Q: What does vdW-DF-cx give for Ca$_{7}$Sb$_{3}$O$_{2}$ [No. 65]?
A: The heat of formation is -1.68 eV/atom.

Task: estimate the r2SCAN result for Au$_{4}$GeO$_{4}$ [No. 86].
Answer: heat of formation -0.47 eV/atom

Q: What does r2SCAN give for Zr$_{5}$Si$_{3}$N [No. 193]?
A: The heat of formation is -1.17 eV/atom.

Q: What does r2SCAN+rVV10 give for Nd$_{2}$PbSi$_{2}$Se$_{8}$ [No. 9]?
A: The heat of formation is -1.22 eV/atom.

Q: What does vdW-DF3-opt2 give for Ta2Se [P4/nmm]?
A: The heat of formation is -0.46 eV/atom.

Task: estimate the HSE06 result for AgSe$_{6}$Br$_{2}$ [No. 2].
Answer: heat of formation -0.09 eV/atom

Q: What does r2SCAN give for Ti5GeSi2 [Cmcm]?
A: The heat of formation is -0.79 eV/atom.

Q: What does r2SCAN give for SnBa$_{3}$O$_{5}$ [No. 140]?
A: The heat of formation is -2.53 eV/atom.

Task: estimate the r2SCAN result for La5Bi2O12 [C2/m].
Answer: heat of formation -2.79 eV/atom

Q: What does r2SCAN give for Hg$_{5}$Tm [No. 65]?
A: The heat of formation is -0.24 eV/atom.

Q: What does r2SCAN+rVV10 give for MgSHCl [No. 186]?
A: The heat of formation is -1.29 eV/atom.

Q: What does r2SCAN give for La3BiTe2 [Cmmm]?
A: The heat of formation is -1.68 eV/atom.

Task: estimate the r2SCAN+rVV10 result for CsBSe$_{3}$ [No. 14].
Answer: heat of formation -0.70 eV/atom

Task: estimate the r2SCAN result for HfRh3B [Pm-3m].
Answer: heat of formation -0.82 eV/atom

Q: What does r2SCAN+U give for LiCuO [I4/mmm]?
A: The heat of formation is -1.37 eV/atom.
In experiments on it, the formation enthalpy is -391.1 kJ/mol (powder, 298 K, HCl solution calorimetry at room temperature).

Q: What does r2SCAN+U give for Mn$_{2}$SnO$_{4}$ (manganese orthostannate) [No. 95]?
A: The heat of formation is -2.00 eV/atom.